crystal	space group	system	experimental value	method	remark	result
mercury telluride (HgTe)	#136	(001) in-plane biaxial strain of +1.5%	-	r²SCAN+rVV10	-	E_strain 2.423 meV/atom; ⟨σ_∥⟩ (tension positive) 0.710 GPa
cesium indium hydride (CsInH4)	#216	-	-	DFT-PBEsol	-	elastic tensor component C44 3.48 GPa; Voigt-Reuss-Hill Poisson ratio ν_VRH 0.237; v_L (polycrystal) 2.164 km s⁻¹; transverse elastic wave velocity in the polycrystal 1.271 km s⁻¹; Debye characteristic temperature from elastic data 151.6 K
In3AlN3Sb	#8	-	-	DFT-PBEsol	without LO-TO splitting	top zone-centre optical mode 628 cm-1
K2PbSe2O8	#166	(11-20) in-plane biaxial strain of -1.6%	-	DFT (r2SCAN)	-	average high-frequency dielectric constant 3.110; zero-frequency electronic refractive index (directional average) 1.763
La4AsPI4	C2/m	-	-	HSE06+D3(BJ)	-	D(E) averaged from about 0.2 eV below to about 0.2 eV above E_F 0.273 states/eV per atom
Pb5SSe3Te	#160	-	-	hybrid DFT (HSE06)	-	enthalpy of formation -0.56 eV/atom
Bi3AsTe6	R3m	-	-	evGW0@r²SCAN	-	calculated electronic band gap 0.59 eV
hcp In	P63/mmc	started as Cmcm	In (I4/mmm): volume 26.14 Å³/atom (diffraction)	DFT (r2SCAN)	-	volume 26.6 Å³/atom
Ta-Al compound TaAl2	#191	in the ZrAl2 lattice	-	DFT-PBEsol	without LO-TO splitting	top zone-centre optical mode 399 cm-1
Ta6As5P	P-62m	-	-	WC	-	volume 16.9 Å³/atom
titanium cobalt silicide (TiCoSi)	#186	-	-	LAK	-	D(E) averaged from about 0.2 eV below to about 0.2 eV above E_F 0.813 states/eV per atom
Ca-Cu-Ga compound Ca2Cu3Ga	#8	-	-	hybrid DFT (HSE06)	-	enthalpy of formation -0.21 eV/atom